r2SCAN+U gives triclinic Ni6O7 (P-1) a largest local moment of 1.66 μ_B, a saturation magnetisation μ_0M_s of 0.00 T and a lowest energy among non-FM spin configurations, referenced to FM of -53 meV per magnetic atom.
r²SCAN predicts that cubic PbMn7O12 has a largest local moment of 3.36 μ_B, a saturation magnetisation μ_0M_s of 1.54 T and an absolute value of the spin polarization at E_F of 100 %. In the lab, PbMn7O12 (R-3) shows an ordered moment of 3.64 μB (for Mn, the largest of three sites' main Fourier components, at 1.5 K, by neutron diffraction, on a powder).
r2SCAN+rVV10 predicts that trigonal LiGdBr (P-3m1) has a largest local moment of 7.43 μ_B, a saturation magnetisation μ_0M_s of 0.00 T, an absolute value of the spin polarization at E_F of 0.00 % and a lowest energy among non-FM spin configurations, referenced to FM of -42 meV per magnetic atom.
r2SCAN+U predicts that tetragonal RbCr4O8 (I4/m) has a largest local moment of 2.01 μ_B, a saturation magnetisation μ_0M_s of 0.73 T, an absolute value of the spin polarization at E_F of 100 % and a lowest energy among non-FM spin configurations, referenced to FM of 30 meV per magnetic atom.
r2SCAN+U predicts that YFeW2O8 (P-1) has a largest local moment of 3.34 μ_B, a saturation magnetisation μ_0M_s of 0.00 T and a lowest energy among non-FM spin configurations, referenced to FM of -46 meV per magnetic atom.
r²SCAN predicts that tetragonal Sc2Mo (P4/nmm) (remark: the magnetic order is undecided) has a largest local moment of 0.40 μ_B, a saturation magnetisation μ_0M_s of 0.11 T, an absolute value of the spin polarization at E_F of 23 % and a lowest energy among non-FM spin configurations, referenced to FM of 2 meV per magnetic atom.
r2SCAN+rVV10 gives Cu3Hf3S8 (R-3m) a largest local moment of 0.24 μ_B, a saturation magnetisation μ_0M_s of 0.00 T, an absolute value of the spin polarization at E_F of 0.00 % and a lowest energy among non-FM spin configurations, referenced to FM of -5 meV per magnetic atom.
HSE predicts that orthorhombic Mn2SbO2(AsO4) (Pnma) has a largest local moment of 4.11 μ_B, a saturation magnetisation μ_0M_s of 0.00 T and a lowest energy among non-FM spin configurations, referenced to FM of -11 meV per magnetic atom.
r2SCAN+U+rVV10 predicts that farringtonite-type Co3(PO4)2 (P21/c) has a largest local moment of 2.65 μ_B, a saturation magnetisation μ_0M_s of 0.00 T and a lowest energy among non-FM spin configurations, referenced to FM of -6 meV per magnetic atom. In experiments on Co3(PO4)2 (P21/c), the ordered moment is 3.49 μB (single crystal, for Co, 4.2 K, single-crystal neutron diffraction).
r²SCAN gives cubic Eu3Ir4Ge4 (I-43m) (remark: the magnetic order is undecided) a largest local moment of 6.74 μ_B, a saturation magnetisation μ_0M_s of 0.00 T, an absolute value of the spin polarization at E_F of 0.00 % and a lowest energy among non-FM spin configurations, referenced to FM of -5 meV per magnetic atom.
r2SCAN+rVV10 predicts that tetragonal SmTl (P4/mmm) (remark: 4f moments left out; the magnetic order is undecided) has a largest local moment of 0.20 μ_B, a saturation magnetisation μ_0M_s of 0.00 T, an absolute value of the spin polarization at E_F of 0.00 % and a lowest energy among non-FM spin configurations, referenced to FM of -2 meV per magnetic atom.
r²SCAN predicts that Fe3Co3Ga2 (Pmmm) has a largest local moment of 2.95 μ_B, a saturation magnetisation μ_0M_s of 1.50 T, an absolute value of the spin polarization at E_F of 12 % and a lowest energy among non-FM spin configurations, referenced to FM of 97 meV per magnetic atom.